- In<sub>3</sub>Sn (I4/mmm): PET-OMat-S (machine-learned potential) elastic constant C<sub>44</sub> 9.89 GPa, VRH Poisson's ratio 0.438
- cristobalite silicon(IV) oxide (P4<sub>1</sub>2<sub>1</sub>2): r2SCAN meta-GGA elastic constant C<sub>44</sub> 75.30 GPa [expt.: C44 67.2 GPa (single crystal, Brillouin scattering)]
- ordered Ga<sub>0.6</sub>In<sub>0.4</sub>P (R3m): GFN1-xTB (tight binding) elastic constant C<sub>44</sub> 30.37 GPa, VRH Poisson's ratio 0.294, empirical Vickers hardness estimate 5.131 GPa, longitudinal acoustic velocity (polycrystalline average) 5.294 km s⁻¹, isotropic aggregate V<sub>S</sub> 2.858 km s⁻¹, θ<sub>D</sub> from elastic constants 330.6 K
- Y<sub>4</sub>Sb<sub>2</sub>O (I4/mmm): MACE-MPA-0 (machine-learned potential) elastic constant C<sub>44</sub> 20.43 GPa